Relaxed structures from a DFT study of K on Zr's site in ZrSiO4 (I41/amd)

They can include metastable forms and reference structures, such as a clean host or a free molecule. Learned potentials proposed many of the starting structures, and made any amorphous part.

A periodic cell (KO64Si16Zr15, charge -2, net moment 1 μB), relaxed in HSE06 with forces of up to 0.19 eV/Å left:
96
Lattice="6.6226 -6.6226 5.988 6.6226 6.6226 5.988 -6.6226 -6.6226 5.988" pbc="T T T"
O -1.224 -1.663 2.689
O 1.222 -1.66 2.69
Si -0.002 -1.662 3.754
Zr 3.304 1.658 3.752
O 3.286 -2.873 4.139
O 3.282 -0.444 4.143
O 0 -2.898 4.8
O -0.004 -0.427 4.799
Zr 0.002 -4.971 5.243
Si 3.213 -1.661 5.23
O -4.51 -4.973 5.659
O -2.084 -4.963 5.669
O 2.087 -4.962 5.669
O 4.513 -4.971 5.659
O 2.092 1.644 5.672
O 4.515 1.671 5.656
O 1.95 -1.665 6.237
O 4.313 -1.655 6.363
Si -3.304 -4.968 6.739
Si 3.307 -4.967 6.74
Si 3.311 1.653 6.741
Zr 6.622 4.994 6.733
Zr 0 -1.658 6.765
K 6.619 -1.647 6.757
O 6.628 -3.954 7.105
O 6.623 0.67 7.064
O 6.622 -6.303 7.239
O 0.004 -6.191 7.171
O -0.001 -3.767 7.183
O 6.626 3.005 7.21
O -3.313 -6.191 7.806
O 3.316 -6.191 7.804
O -3.275 -3.775 7.836
O 3.28 -3.773 7.835
O 3.299 0.455 7.828
O 3.316 2.877 7.803
Zr -3.34 -8.282 8.22
Zr 3.336 -8.281 8.22
Si 0.008 -4.985 8.249
Zr 3.373 -1.656 8.216
Si 6.624 1.739 8.237
Si 6.624 -5.04 8.252
O -1.235 -8.283 8.582
O 1.233 -8.282 8.583
O -1.226 -1.644 8.665
O 1.225 -1.643 8.665
O 5.285 -1.664 8.899
O 7.96 -1.664 8.898
O -1.208 -5.005 9.329
O 1.22 -4.985 9.327
O 5.407 -4.986 9.332
O 7.84 -4.989 9.333
O 5.408 1.676 9.315
O 7.84 1.675 9.315
Si -0.002 -8.38 9.611
Zr 3.318 -4.962 9.737
Si 0 -1.625 9.723
Zr 3.304 1.643 9.732
Zr 9.943 1.644 9.733
Si 6.623 -1.663 9.766
O 3.335 -9.496 10.128
O 3.339 -7.066 10.13
O 3.249 -2.898 10.185
O 9.997 -2.9 10.184
O 3.26 -0.419 10.183
O 9.987 -0.419 10.183
O -0.037 -6.999 10.541
O 0.006 -9.599 10.592
O -0.002 -2.85 10.8
O -0.001 -0.422 10.813
O 6.623 -2.888 10.86
O 6.623 -0.432 10.854
Si 3.408 -8.283 11.217
Zr 6.622 -4.976 11.243
Si 3.295 -1.657 11.219
Si 9.95 -1.658 11.218
Zr 0.001 -11.568 11.272
Zr 0.002 -4.882 11.289
O 2.108 -4.957 11.645
O 4.531 -4.978 11.659
O 4.668 -8.292 12.228
O 2.305 -8.271 12.349
O 2.091 -1.653 12.314
O 4.516 -1.659 12.286
O 8.729 -1.66 12.284
O 11.154 -1.655 12.314
Si 3.314 -4.97 12.729
Zr 6.624 -1.659 12.681
O 6.622 -6.177 13.141
O 6.624 -3.752 13.171
O 3.327 -6.168 13.817
O 3.306 -3.745 13.79
Zr 3.248 -8.277 14.205
Si 6.623 -4.978 14.235
O 5.392 -4.996 15.284
O 7.855 -5 15.284

A periodic cell (KO64Si16Zr15, charge +1, net moment 2 μB), relaxed in HSE06:
96
Lattice="6.6226 -6.6226 5.988 6.6226 6.6226 5.988 -6.6226 -6.6226 5.988" pbc="T T T"
O -1.166 -1.669 2.611
O 1.256 -1.64 2.749
Si -0.018 -1.656 3.75
Zr 3.347 1.663 3.769
O 3.366 -2.861 4.095
O 3.314 -0.422 4.116
O -0.136 -2.864 4.839
O -0.153 -0.446 4.826
Si 3.136 -1.654 5.114
Zr 0.001 -4.98 5.249
O -4.52 -4.937 5.632
O 4.545 -4.913 5.644
O -2.094 -4.925 5.672
O 2.107 -4.858 5.657
O 2.115 1.609 5.709
O 4.544 1.61 5.662
O 1.765 -1.721 5.986
O 3.977 -1.608 6.447
Si -3.324 -4.925 6.736
Si 3.331 -4.897 6.73
Zr -0.224 -1.674 6.743
Zr 6.678 4.937 6.744
K 6.319 -1.781 6.768
Si 3.345 1.622 6.766
O 6.741 -4.081 7.119
O 6.633 0.597 7.066
O 0.062 -6.172 7.152
O 6.628 -6.23 7.246
O -0.083 -3.742 7.191
O 6.662 2.953 7.186
O -3.3 -6.145 7.811
O 3.333 -6.149 7.75
O -3.367 -3.715 7.831
O 3.386 2.872 7.796
O 3.319 -3.721 7.866
O 3.31 0.446 7.893
Zr 3.394 -8.259 8.139
Zr -3.252 -8.251 8.233
Si 0.012 -4.978 8.248
Si 6.632 1.687 8.23
Si 6.653 -5.085 8.385
Zr 3.347 -1.627 8.442
O 1.318 -8.418 8.532
O 1.194 -1.667 8.577
O -1.11 -8.124 8.727
O -1.24 -1.662 8.673
O 7.912 -1.712 8.782
O 5.283 -1.682 8.961
O 1.237 -4.944 9.306
O 5.422 1.653 9.322
O 7.837 1.693 9.326
O -1.173 -5.068 9.364
O 7.867 -5.037 9.415
O 5.419 -4.91 9.372
Si 0.168 -8.46 9.649
Zr 3.311 -4.922 9.72
Si 0.027 -1.675 9.707
Zr 3.328 1.682 9.736
Zr 9.926 1.667 9.722
Si 6.651 -1.67 9.785
O 3.499 -7.001 9.983
O 3.304 -9.453 10.099
O 10.021 -2.879 10.193
O 9.979 -0.423 10.182
O 3.241 -2.861 10.258
O 3.261 -0.404 10.257
O -0.022 -9.699 10.59
O 0.736 -7.233 10.737
O 0.041 -2.879 10.801
O 0.053 -0.476 10.802
O 6.691 -2.877 10.888
O 6.694 -0.435 10.851
Si 3.251 -8.162 11.043
Zr 0.009 -11.642 11.116
Si 9.996 -1.646 11.237
Zr 6.624 -4.96 11.294
Zr 0.049 -4.92 11.29
Si 3.333 -1.632 11.305
O 1.71 -7.825 11.628
O 2.125 -4.948 11.634
O 4.536 -4.993 11.678
O 8.779 -1.645 12.282
O 11.22 -1.634 12.285
O 4.179 -8.251 12.356
O 2.133 -1.631 12.391
O 4.569 -1.642 12.352
Si 3.314 -4.974 12.738
Zr 6.689 -1.647 12.716
O 6.594 -6.227 13.126
O 6.593 -3.774 13.183
O 3.232 -6.193 13.817
O 3.343 -3.749 13.802
Si 6.614 -5.021 14.212
Zr 3.252 -8.259 14.365
O 5.386 -5.101 15.261
O 7.852 -5.048 15.254

A periodic cell (KO64Si16Zr15, charge -2, net moment 1 μB), relaxed in HSE06 with forces of up to 0.17 eV/Å left:
96
Lattice="6.6226 -6.6226 5.988 6.6226 6.6226 5.988 -6.6226 -6.6226 5.988" pbc="T T T"
O -1.216 -1.659 2.662
O 1.215 -1.658 2.662
Si 0 -1.658 3.741
Zr 3.319 1.661 3.745
O 3.284 -2.871 4.139
O 3.283 -0.443 4.138
O 0 -2.897 4.777
O 0 -0.417 4.775
Si 3.221 -1.656 5.229
Zr -0.001 -4.967 5.266
O -4.528 -4.966 5.646
O 4.528 -4.964 5.646
O 4.528 1.651 5.646
O -2.1 -4.96 5.676
O 2.101 -4.96 5.675
O 2.1 1.645 5.674
O 1.951 -1.658 6.228
O 4.315 -1.655 6.369
Si -3.326 -4.963 6.737
Si 3.326 -4.962 6.736
Zr -0.001 -1.656 6.75
Si 3.325 1.649 6.735
Zr 6.623 4.966 6.726
K 6.623 -1.656 6.754
O 6.624 -3.963 7.108
O 0.001 -3.757 7.142
O 6.621 0.653 7.109
O 6.62 -6.27 7.23
O -0.001 -6.178 7.174
O 6.625 2.953 7.23
O -3.333 -6.187 7.801
O 3.334 -6.186 7.8
O -3.314 -3.768 7.83
O 3.314 -3.767 7.83
O 3.314 0.455 7.83
O 3.333 2.873 7.799
Zr -3.307 -8.28 8.221
Zr 3.307 -8.28 8.224
Si 0 -4.956 8.23
Zr 3.37 -1.655 8.218
Si 6.623 -5.042 8.284
Si 6.623 1.729 8.289
O -1.225 -8.281 8.6
O 1.225 -8.277 8.599
O -1.222 -1.657 8.664
O 1.222 -1.657 8.664
O 5.293 -1.654 8.897
O 7.953 -1.659 8.897
O 5.405 -4.973 9.342
O 7.84 -4.975 9.343
O -1.231 -4.917 9.277
O 1.231 -4.919 9.277
O 5.404 1.662 9.344
O 7.841 1.66 9.344
Si 0 -8.279 9.685
Zr 3.304 -4.962 9.736
Si 0 -1.657 9.73
Zr 3.302 1.648 9.734
Zr 9.943 1.648 9.731
Si 6.623 -1.657 9.779
O 3.339 -9.495 10.127
O 3.339 -7.064 10.126
O 3.259 -2.896 10.184
O 9.987 -2.897 10.185
O 3.257 -0.417 10.185
O 9.987 -0.417 10.184
O 0.003 -9.603 10.579
O -0.003 -6.954 10.579
O -0.001 -2.877 10.812
O -0.001 -0.436 10.812
O 6.621 -2.882 10.868
O 6.625 -0.431 10.868
Zr 0.001 -11.536 11.178
Si 3.402 -8.279 11.216
Zr 0 -5.022 11.174
Si 3.297 -1.656 11.221
Si 9.948 -1.657 11.22
Zr 6.622 -4.969 11.256
O 2.093 -4.973 11.635
O 4.522 -4.977 11.663
O 4.671 -8.278 12.216
O 2.09 -1.657 12.312
O 4.516 -1.656 12.289
O 8.729 -1.657 12.29
O 11.154 -1.656 12.313
O 2.307 -8.278 12.356
Si 3.297 -4.974 12.724
Zr 6.622 -1.658 12.723
O 6.622 -6.179 13.131
O 6.624 -3.758 13.162
O 3.308 -6.169 13.817
O 3.288 -3.749 13.787
Zr 3.252 -8.28 14.204
Si 6.623 -4.98 14.218
O 5.392 -5.017 15.267
O 7.853 -5.019 15.266

A periodic cell (KO64Si16Zr15, net moment 1 μB), relaxed in HSE06 with forces of up to 0.19 eV/Å left:
96
Lattice="6.6226 -6.6226 5.988 6.6226 6.6226 5.988 -6.6226 -6.6226 5.988" pbc="T T T"
O -1.177 -1.68 2.606
O 1.234 -1.654 2.726
Si -0.028 -1.668 3.751
Zr 3.336 1.642 3.774
O 3.306 -2.843 4.15
O 3.25 -0.427 4.155
O -0.158 -2.881 4.822
O -0.152 -0.441 4.803
Zr -0.014 -4.975 5.248
Si 3.146 -1.639 5.244
O -4.525 -4.963 5.633
O 2.095 -4.886 5.649
O 4.539 -4.924 5.639
O -2.104 -4.936 5.675
O 4.536 1.63 5.658
O 2.105 1.652 5.699
O 1.827 -1.681 6.168
O 4.224 -1.576 6.396
Si -3.333 -4.935 6.74
Si 3.321 -4.913 6.716
Zr -0.09 -1.68 6.715
Zr 6.678 4.918 6.741
K 6.471 -1.827 6.817
Si 3.334 1.646 6.753
O 6.748 -4.118 7.107
O 6.631 0.587 7.064
O 0.051 -6.182 7.159
O -0.082 -3.759 7.184
O 6.643 2.939 7.188
O 6.607 -6.256 7.255
O 3.321 -6.155 7.741
O -3.313 -6.152 7.823
O -3.382 -3.722 7.83
O 3.316 -3.727 7.831
O 3.376 2.88 7.798
O 3.293 0.463 7.86
Zr 3.383 -8.258 8.139
Si 0.005 -4.985 8.248
Si 6.619 1.673 8.23
Zr -3.281 -8.252 8.274
Zr 3.356 -1.62 8.278
Si 6.638 -5.105 8.382
O 1.299 -8.402 8.529
O 1.215 -1.673 8.627
O -1.132 -8.133 8.75
O -1.219 -1.665 8.665
O 7.948 -1.701 8.834
O 5.289 -1.681 8.939
O 1.233 -4.939 9.302
O 5.406 1.635 9.315
O 7.823 1.686 9.326
O -1.177 -5.083 9.365
O 7.85 -5.041 9.412
O 5.404 -4.905 9.361
Si 0.16 -8.454 9.659
Zr 3.3 -4.895 9.716
Si 0.029 -1.681 9.716
Zr 3.32 1.659 9.734
Zr 9.913 1.693 9.731
Si 6.641 -1.667 9.783
O 3.521 -6.992 9.969
O 3.285 -9.451 10.1
O 3.262 -2.864 10.222
O 10.04 -2.882 10.189
O 3.275 -0.404 10.218
O 10.002 -0.415 10.185
O 0.018 -9.701 10.596
O 0.726 -7.212 10.73
O 0.023 -2.888 10.81
O 0.035 -0.481 10.814
O 6.671 -2.879 10.887
O 6.672 -0.433 10.856
Si 3.27 -8.15 11.035
Zr 0 -11.647 11.109
Si 9.991 -1.646 11.231
Zr 6.613 -4.964 11.291
Zr 0.036 -4.928 11.293
Si 3.336 -1.631 11.268
O 1.739 -7.757 11.611
O 2.117 -4.924 11.637
O 4.526 -4.98 11.683
O 8.767 -1.649 12.271
O 11.209 -1.64 12.29
O 4.169 -8.243 12.356
O 2.13 -1.636 12.365
O 4.555 -1.639 12.351
Si 3.305 -4.962 12.744
Zr 6.663 -1.647 12.71
O 6.589 -6.211 13.118
O 6.587 -3.767 13.187
O 3.224 -6.178 13.821
O 3.334 -3.74 13.818
Si 6.607 -5.017 14.212
Zr 3.295 -8.254 14.359
O 5.378 -5.085 15.261
O 7.846 -5.06 15.251

A periodic cell (KO64Si16Zr15, charge +3), relaxed in HSE06 with forces of up to 0.23 eV/Å left:
96
Lattice="6.6226 -6.6226 5.988 6.6226 6.6226 5.988 -6.6226 -6.6226 5.988" pbc="T T T"
O -0.01 -0.339 2.292
O -1.172 -2.333 2.651
O 1.131 -2.338 2.689
Si -0.039 -1.512 3.629
Zr 3.297 1.679 3.744
O 3.079 -0.442 4.077
O 3.376 -2.834 4.189
O -0.073 -2.758 4.825
O -0.096 -0.38 4.791
Si 3.175 -1.595 5.224
Zr 0.014 -4.884 5.317
O -4.486 -4.985 5.547
O 4.549 -4.933 5.574
O 4.605 1.574 5.646
O -2.092 -4.908 5.703
O 2.123 -4.901 5.7
O 2.151 1.681 5.668
O 1.953 -1.665 6.282
O 4.334 -1.401 6.325
Si -3.353 -4.929 6.728
Si 3.386 -4.92 6.715
Zr -0.094 -1.593 6.676
Si 3.379 1.656 6.722
Zr 6.625 4.822 6.683
O 6.718 -4.866 6.973
O 6.64 2.73 7.028
K 6.257 -2.556 7.097
O 0.034 -6.125 7.183
O -0.034 -3.67 7.176
O -3.381 -6.145 7.812
O 3.415 -6.135 7.792
O -3.437 -3.692 7.79
O 3.438 -3.677 7.783
O 3.367 0.463 7.831
O 3.344 2.883 7.782
Zr -3.28 -8.286 8.245
Zr 3.3 -8.286 8.173
Si 0.014 -4.901 8.22
Zr 3.227 -1.594 8.24
Si 6.649 -5.359 8.453
O 1.238 -8.266 8.598
O -1.258 -1.555 8.648
O -1.21 -8.148 8.708
O 1.182 -1.538 8.652
Si 6.637 2.769 8.667
O 7.859 -1.547 8.812
O 5.227 -1.384 8.968
O -1.192 -4.97 9.309
O 1.247 -4.861 9.272
O 7.847 -4.895 9.417
O 5.425 -4.835 9.363
O 5.458 1.856 9.378
O 7.814 1.87 9.395
Si 0.049 -8.392 9.675
Zr 3.352 -4.889 9.724
Si -0.037 -1.567 9.7
Zr 3.374 1.714 9.722
Zr 9.905 1.694 9.728
Si 6.61 -1.494 9.811
O 3.459 -7.027 10.033
O 3.206 -9.45 10.129
O 3.231 -2.825 10.172
O 10.004 -2.846 10.169
O 3.27 -0.38 10.206
O 9.952 -0.4 10.175
O 0.035 -9.611 10.655
O 0.355 -7.038 10.731
O -0.018 -2.838 10.728
O 6.606 -2.751 10.855
O -0.015 -0.46 10.901
O 6.659 -0.317 10.908
Zr 0.025 -11.611 10.981
Si 3.332 -8.193 11.116
Zr 0.031 -4.814 11.107
Si 9.957 -1.625 11.235
Zr 6.627 -4.844 11.264
Si 3.299 -1.629 11.261
O 2.081 -4.966 11.619
O 4.504 -4.931 11.652
O 0.775 -7.288 12.039
O 1.965 -8.045 12.126
O 4.36 -8.275 12.336
O 2.073 -1.62 12.347
O 4.512 -1.616 12.338
O 8.747 -1.625 12.306
O 11.18 -1.623 12.321
Si 3.284 -4.947 12.725
Zr 6.631 -1.57 12.717
O 6.61 -6.135 13.047
O 6.621 -3.681 13.145
O 3.218 -6.159 13.808
O 3.329 -3.725 13.797
Si 6.628 -4.953 14.139
Zr 3.259 -8.224 14.304
O 5.398 -5.022 15.189
O 7.878 -5.035 15.171

A periodic cell (KO64Si16Zr15, charge +3, net moment 2 μB), relaxed in HSE06 with forces of up to 0.13 eV/Å left:
96
Lattice="6.6226 -6.6226 5.988 6.6226 6.6226 5.988 -6.6226 -6.6226 5.988" pbc="T T T"
O -0.017 -0.333 2.287
O -1.17 -2.331 2.648
O 1.139 -2.329 2.688
Si -0.042 -1.513 3.624
Zr 3.29 1.699 3.725
O 3.026 -0.424 4.068
O 3.397 -2.818 4.219
O -0.065 -2.744 4.828
O -0.1 -0.379 4.79
Si 3.091 -1.577 5.188
Zr 0.022 -4.874 5.313
O -4.463 -4.987 5.519
O 4.556 -4.933 5.573
O 4.608 1.566 5.636
O -2.079 -4.91 5.698
O 2.126 -4.896 5.709
O 2.152 1.689 5.663
O 1.966 -1.648 6.329
O 4.345 -1.296 6.288
Si -3.35 -4.929 6.713
Si 3.397 -4.916 6.711
Zr -0.13 -1.595 6.665
Si 3.381 1.646 6.71
Zr 6.623 4.821 6.691
O 6.741 -4.846 6.977
O 6.65 2.726 7.027
K 6.225 -2.566 7.121
O 0.042 -6.125 7.189
O -0.03 -3.659 7.176
O -3.375 -6.146 7.802
O 3.418 -6.121 7.804
O -3.434 -3.697 7.788
O 3.472 -3.642 7.752
O 3.386 0.391 7.753
O 3.353 2.849 7.794
Zr -3.285 -8.282 8.228
Zr 3.307 -8.301 8.173
Si 0.017 -4.894 8.217
Zr 3.121 -1.628 8.272
Si 6.651 -5.353 8.447
O 1.236 -8.286 8.605
O -1.282 -1.555 8.646
O -1.215 -8.144 8.709
O 1.146 -1.537 8.675
Si 6.651 2.748 8.668
O 7.847 -1.574 8.776
O 5.239 -1.334 8.991
O -1.19 -4.965 9.304
O 1.254 -4.842 9.268
O 7.844 -4.895 9.424
O 5.428 -4.824 9.363
O 5.463 1.85 9.376
O 7.83 1.869 9.404
Si 0.041 -8.396 9.679
Zr 3.36 -4.91 9.723
Si -0.081 -1.563 9.717
Zr 3.4 1.711 9.735
Zr 9.911 1.686 9.748
Si 6.686 -1.498 9.845
O 3.446 -7.034 10.035
O 3.21 -9.451 10.127
O 3.22 -2.838 10.164
O 9.998 -2.844 10.174
O 3.39 -0.434 10.152
O 9.942 -0.402 10.18
O 0.003 -9.592 10.683
O 0.349 -7.03 10.719
O -0.044 -2.839 10.734
O 6.613 -2.755 10.864
O -0.034 -0.458 10.912
O 6.672 -0.317 10.918
Zr 0.046 -11.604 10.986
Si 3.313 -8.199 11.119
Zr 0.036 -4.815 11.103
Si 9.956 -1.622 11.24
Zr 6.63 -4.849 11.269
Si 3.315 -1.645 11.26
O 2.087 -4.966 11.617
O 4.504 -4.934 11.654
O 0.761 -7.288 12.037
O 1.941 -8.053 12.123
O 4.344 -8.272 12.337
O 2.077 -1.607 12.327
O 4.518 -1.637 12.342
O 8.751 -1.633 12.32
O 11.177 -1.629 12.328
Si 3.286 -4.948 12.731
Zr 6.635 -1.573 12.733
O 6.615 -6.143 13.05
O 6.624 -3.688 13.149
O 3.216 -6.16 13.81
O 3.33 -3.721 13.803
Si 6.637 -4.96 14.148
Zr 3.237 -8.223 14.303
O 5.405 -5.022 15.194
O 7.892 -5.043 15.171

A periodic cell (KO64Si16Zr15, charge +1), relaxed in HSE06:
96
Lattice="6.6226 -6.6226 5.988 6.6226 6.6226 5.988 -6.6226 -6.6226 5.988" pbc="T T T"
O -0.007 -0.356 2.314
O -1.171 -2.34 2.655
O 1.128 -2.346 2.689
Si -0.036 -1.532 3.644
Zr 3.286 1.681 3.745
O 3.128 -0.433 4.087
O 3.365 -2.82 4.153
O -0.08 -2.769 4.826
O -0.088 -0.388 4.797
Si 3.221 -1.604 5.242
Zr -0.009 -4.907 5.299
O -4.516 -4.888 5.562
O 4.521 -4.894 5.562
O -2.107 -4.923 5.712
O 2.101 -4.904 5.701
O 4.601 1.576 5.657
O 2.149 1.685 5.668
O 1.963 -1.648 6.262
O 4.367 -1.46 6.333
Si -3.378 -4.908 6.725
Si 3.37 -4.913 6.713
Zr -0.04 -1.606 6.685
Si 3.37 1.664 6.735
Zr 6.637 4.821 6.691
O 6.655 -4.923 6.975
O 6.629 2.723 7.032
K 6.37 -2.576 7.088
O 0.023 -6.137 7.178
O -0.051 -3.684 7.168
O -3.416 -6.133 7.808
O 3.418 -6.146 7.773
O -3.425 -3.688 7.814
O 3.405 -3.7 7.807
O 3.335 2.911 7.769
O 3.34 0.505 7.86
Zr -3.293 -8.281 8.247
Zr 3.303 -8.284 8.176
Si 0.004 -4.909 8.21
Zr 3.347 -1.563 8.217
Si 6.632 -5.377 8.461
O 1.234 -8.267 8.576
O 1.211 -1.561 8.632
O -1.213 -8.146 8.691
O -1.232 -1.558 8.654
Si 6.612 2.751 8.676
O 7.918 -1.577 8.835
O 5.256 -1.515 8.943
O -1.201 -4.977 9.305
O 1.233 -4.87 9.267
O 5.421 -4.852 9.384
O 7.837 -4.895 9.412
O 5.429 1.847 9.38
O 7.795 1.853 9.388
Si 0.046 -8.392 9.654
Zr 3.343 -4.864 9.708
Si 0.006 -1.569 9.688
Zr 3.346 1.687 9.74
Zr 9.882 1.715 9.743
Si 6.615 -1.528 9.775
O 3.464 -7.013 10.031
O 3.201 -9.426 10.127
O 3.225 -2.835 10.208
O 10.037 -2.849 10.191
O 3.224 -0.362 10.215
O 9.989 -0.388 10.187
O 0.026 -9.598 10.639
O 0.373 -7.023 10.686
O -0.001 -2.843 10.729
O 6.633 -2.768 10.865
O 0.008 -0.459 10.893
O 6.656 -0.341 10.887
Zr 0.006 -11.602 10.985
Si 3.34 -8.178 11.119
Zr 0.022 -4.816 11.107
Si 3.287 -1.597 11.248
Si 9.978 -1.613 11.237
Zr 6.622 -4.848 11.274
O 2.071 -4.965 11.624
O 4.499 -4.933 11.66
O 0.754 -7.278 12.011
O 1.979 -7.968 12.132
O 4.362 -8.264 12.339
O 4.503 -1.601 12.335
O 8.761 -1.617 12.3
O 11.198 -1.613 12.328
O 2.067 -1.618 12.36
Si 3.278 -4.945 12.727
Zr 6.628 -1.576 12.688
O 6.606 -6.131 13.053
O 6.606 -3.681 13.149
O 3.215 -6.145 13.82
O 3.317 -3.717 13.788
Si 6.613 -4.951 14.148
Zr 3.264 -8.213 14.322
O 5.379 -5.017 15.189
O 7.85 -5.009 15.185

A periodic cell (KO64Si16Zr15, charge -1), relaxed in DD-RSH-CAM with forces of up to 0.14 eV/Å left:
96
Lattice="6.6226 -6.6226 5.988 6.6226 6.6226 5.988 -6.6226 -6.6226 5.988" pbc="T T T"
O -1.197 -1.733 2.639
O 1.23 -1.684 2.754
Si -0.039 -1.682 3.754
Zr 3.313 1.634 3.765
O 3.299 -2.848 4.149
O 3.258 -0.442 4.154
O -0.158 -2.88 4.839
O -0.16 -0.464 4.812
Si 3.134 -1.65 5.236
Zr -0.011 -4.976 5.252
O 4.508 -4.935 5.643
O -4.491 -4.967 5.652
O -2.094 -4.94 5.684
O 2.093 -4.895 5.657
O 2.111 1.633 5.683
O 4.525 1.634 5.656
O 1.816 -1.679 6.145
O 4.184 -1.602 6.402
Si 3.31 -4.92 6.722
Zr -0.074 -1.671 6.722
Si 3.329 1.636 6.747
Zr 6.671 4.963 6.748
Si -3.308 -4.94 6.751
K 6.452 -1.74 6.806
O 6.706 -4.021 7.105
O 6.642 0.646 7.058
O 0.049 -6.177 7.173
O -0.068 -3.764 7.193
O 6.648 2.967 7.197
O 6.61 -6.351 7.28
O 3.315 -6.156 7.742
O -3.291 -6.155 7.826
O -3.346 -3.739 7.842
O 3.305 -3.742 7.837
O 3.356 2.864 7.787
O 3.297 0.46 7.854
Zr 3.386 -8.27 8.137
Si 6.624 1.711 8.232
Zr -3.295 -8.262 8.276
Si 6.646 -5.077 8.266
Si 0.014 -4.982 8.258
Zr 3.369 -1.628 8.294
O 1.296 -8.411 8.518
O 1.215 -1.655 8.635
O -1.123 -8.162 8.736
O -1.21 -1.651 8.663
O 5.294 -1.656 8.949
O 7.954 -1.666 8.851
O 1.238 -4.935 9.306
O 5.431 -4.943 9.331
O 5.413 1.652 9.311
O 7.821 1.693 9.328
O -1.165 -5.066 9.37
O 7.838 -5.042 9.367
Si 0.163 -8.471 9.646
Zr 3.335 -4.906 9.705
Si 0.029 -1.647 9.72
Zr 3.299 1.652 9.731
Zr 9.942 1.686 9.729
Si 6.645 -1.663 9.782
O 3.504 -7.006 9.964
O 3.274 -9.454 10.092
O 3.275 -2.861 10.225
O 10.032 -2.877 10.189
O 3.276 -0.414 10.226
O 10.011 -0.428 10.187
O 0.027 -9.703 10.584
O 0.727 -7.23 10.699
O 0.024 -2.862 10.796
O 0.03 -0.46 10.814
O 6.666 -2.873 10.878
O 6.666 -0.445 10.867
Si 3.244 -8.158 11.022
Si 9.989 -1.651 11.232
Zr 0.011 -11.606 11.262
Zr 6.616 -4.977 11.251
Zr 0.048 -4.881 11.299
Si 3.335 -1.637 11.273
O 1.718 -7.77 11.564
O 2.135 -4.927 11.638
O 4.528 -4.985 11.672
O 4.118 -8.249 12.35
O 8.77 -1.65 12.264
O 11.191 -1.655 12.295
O 4.548 -1.644 12.349
O 2.143 -1.646 12.371
Si 3.317 -4.966 12.74
Zr 6.662 -1.661 12.715
O 6.59 -6.202 13.124
O 6.599 -3.782 13.177
O 3.241 -6.174 13.818
O 3.342 -3.75 13.811
Si 6.612 -5.013 14.229
Zr 3.294 -8.259 14.368
O 5.381 -5.064 15.264
O 7.851 -5.053 15.26

A periodic cell (KO64Si16Zr15, charge -2, net moment 1 μB), relaxed in DD-RSH-CAM:
96
Lattice="6.6226 -6.6226 5.988 6.6226 6.6226 5.988 -6.6226 -6.6226 5.988" pbc="T T T"
O -1.222 -1.659 2.714
O 1.243 -1.657 2.705
Si 0.015 -1.657 3.746
Zr 3.324 1.688 3.731
O 3.3 -2.878 4.093
O 3.3 -0.435 4.093
O 0.047 -2.869 4.817
O 0.046 -0.444 4.816
Si 3.174 -1.657 5.091
Zr 0.009 -4.965 5.251
O -4.503 -4.959 5.638
O 4.505 -4.955 5.647
O 4.505 1.642 5.647
O -2.096 -4.944 5.667
O 2.105 -4.942 5.678
O 2.105 1.627 5.679
O 2.075 -1.656 6.247
O 4.211 -1.656 6.343
Si -3.313 -4.953 6.728
Si 3.32 -4.943 6.744
K 6.59 -1.657 6.731
Si 3.32 1.63 6.744
Zr 6.61 4.966 6.725
Zr -0.02 -1.657 6.756
O 6.618 -3.985 7.103
O 6.615 0.67 7.104
O 0.003 -6.163 7.17
O 0.015 -3.753 7.151
O 6.629 -6.332 7.256
O 6.631 3.017 7.255
O -3.317 -6.174 7.78
O 3.323 -6.165 7.804
O -3.309 -3.764 7.822
O 3.325 -3.748 7.839
O 3.326 0.435 7.84
O 3.323 2.852 7.804
Zr -3.311 -8.279 8.173
Zr 3.319 -8.279 8.225
Si 6.628 -5.067 8.248
Si 0.004 -4.953 8.239
Si 6.627 1.753 8.248
Zr 3.341 -1.657 8.38
O -1.219 -8.28 8.576
O 1.221 -8.279 8.599
O -1.218 -1.657 8.645
O 1.209 -1.657 8.67
O 5.283 -1.657 8.909
O 7.936 -1.657 8.896
O 5.421 -5.002 9.337
O 7.838 -4.988 9.332
O -1.231 -4.912 9.272
O 1.235 -4.927 9.278
O 5.421 1.69 9.337
O 7.838 1.674 9.332
Si -0.008 -8.279 9.674
Zr 3.309 -4.987 9.733
Si -0.02 -1.657 9.736
Zr 9.946 1.621 9.719
Zr 3.309 1.674 9.733
Si 6.621 -1.657 9.784
O 3.333 -9.484 10.129
O 3.335 -7.075 10.128
O 3.249 -2.879 10.199
O 9.975 -2.884 10.187
O 3.249 -0.435 10.199
O 9.976 -0.43 10.187
O -0.037 -9.601 10.558
O -0.037 -6.958 10.558
O -0.011 -2.873 10.8
O -0.011 -0.44 10.8
O 6.62 -2.875 10.869
O 6.619 -0.439 10.869
Zr 0 -11.527 11.238
Si 3.4 -8.279 11.216
Zr -0.001 -5.032 11.239
Zr 6.632 -4.971 11.239
Si 3.29 -1.657 11.247
Si 9.942 -1.657 11.229
O 2.119 -4.979 11.627
O 4.527 -4.992 11.655
O 4.669 -8.281 12.209
O 2.099 -1.656 12.324
O 4.511 -1.657 12.285
O 8.731 -1.656 12.294
O 11.131 -1.657 12.324
O 2.312 -8.277 12.354
Si 3.309 -4.983 12.717
Zr 6.631 -1.657 12.728
O 6.636 -6.183 13.139
O 6.626 -3.773 13.158
O 3.315 -6.172 13.811
O 3.305 -3.762 13.768
Zr 3.227 -8.279 14.208
Si 6.627 -4.983 14.227
O 5.392 -5.024 15.26
O 7.858 -5.009 15.266
